DFT results

orthorhombic ruthenium tantalum oxide (RuTaO4) [Cmmm] was studied in MACE-MPA-0 (machine-learned potential), where its compression modulus equals 200 GPa.
Within DFT-PBEsol, tetragonal barium calcium zirconium oxide (BaCaZr2O6) [P4/mmm] is found to have a volume of 14 A^3/atom.
When unstrained Mg3As2 (cubic, Ia-3) is measured, the band gap is 2.6 eV. Within GW (G0W0@PBE), trigonal Mg3As2 (+2% biaxial strain parallel to (10-10), zero out-of-plane strain) (remark: doubtful: the k-points may have missed a band edge, or a crossing of bands) is found to have a calculated band gap Eg of 1.3 eV.
A sheet of ScSbTe2Se was studied in r2SCAN+D3(BJ)-ATM, where its calculated band gap Eg equals 1.3 eV.
monoclinic platinum palladium nickel silicide (PtPdNi2Si4) [Pm] (+2% biaxial strain parallel to (001), zero out-of-plane strain) was studied in DFT-PBE, where its calculated band gap Eg equals 0.0 eV.
tetragonal ordered In0.5Sc0.5N [P4/mmm] (at the lattice parameters of YScN2) was studied in PET-MAD-S 1.6 (machine-learned potential), where its min. optical phonon freq. at Γ (imag. as negative) equals 124.2 cm-1.
When Ge (Fd-3m) is measured, the volume is 22.63 Å³/atom (diffraction). Within PET-OMAD-S (machine-learned potential), α-Ge is found to have a volume of 23 A^3/atom.
Experimentally, CuRhO2 (R-3m) has an optical gap of 1.9 eV (roughly, at an unstated temperature, by diffuse reflectance, on a powder). Within DFT-PBE, 3R-CuRhO2 (+3.6% biaxial strain parallel to (0001), zero out-of-plane strain) is found to have a calculated band gap Eg of 0.6 eV.